1. c-boron arsenide (110) surface, thickness t = 16.9 Å: HSE06@PBE theoretical Eg^dir 2.294 eV [lab value: bulk BAs (zinc blende, F-43m): smallest direct gap = 4.12 eV (300 K, spectroscopic ellipsometry)]
2. orthorhombic ordered ScTiSi₀.₅Ge₀.₅ [No. 74]: PET-OMAD-S (machine-learned potential) mean atomic volume 17.8 Å³/atom